Simulation summary

tetragonal calcium tungstate was studied in r2SCAN, where its calculated electronic band gap equals 4.6 eV.
Within HSE06, Ruddlesden-Popper Sr2HfO4 [I4/mmm] is found to have a calculated electronic band gap of 5.3 eV.
tetragonal As2Ge2Zn [#141] was studied in HSE06, where its calculated electronic band gap equals 0.0 eV.
Within PBE, orthorhombic Sb2Si4Ti2V [#63] is found to have a calculated electronic band gap of 0.0 eV.
Within r2SCAN+rVV10, monoclinic ClHN [#8] is found to have a calculated electronic band gap of 2.9 eV.
Within HSE06, orthorhombic BiBrO2Sr [#63] is found to have a calculated electronic band gap of 4.2 eV.
Experimentally, Mo8P5 (Pm) has a band gap of 0 eV (a metal, no gap). Within PBE, Mo8P5 [Pm] is found to have a calculated electronic band gap of 0.0 eV.
orthorhombic BaMgPd [#62] was studied in PBE, where its calculated electronic band gap equals 0.0 eV.
Within r2SCAN, hexagonal ordered Hf0.75Ti0.25O [#187] is found to have a calculated electronic band gap of 0.1 eV.
cubic Cl3InMn [#221] was studied in r2SCAN, where its calculated electronic band gap equals 3.6 eV.
Within HSE06, cubic AlBr6Cs2Rb [#225] is found to have a calculated electronic band gap of 4.7 eV.
Within r2SCAN+rVV10, RbFeSe2 [I-42d] is found to have a calculated electronic band gap of 0.9 eV.
Within TASK, tetragonal NaLuF4 (sodium lutetium fluoride) [#123] is found to have a calculated electronic band gap of 9.5 eV.
Within HSE06, Fr2TaOF5 [Cm] is found to have a calculated electronic band gap of 6.8 eV.
Within r2SCAN, trigonal Au7Rb2 [#164] is found to have a calculated electronic band gap of 0.0 eV.
Experiment gives As2BaZn2 (I4/mmm) a band gap of 0.23 eV (tetragonal ThCr2Si2-type (beta), ceramic, four-probe dc conductivity). Within r2SCANh, ThCr2Si2-type As2BaZn2 is found to have a calculated electronic band gap of 0.5 eV.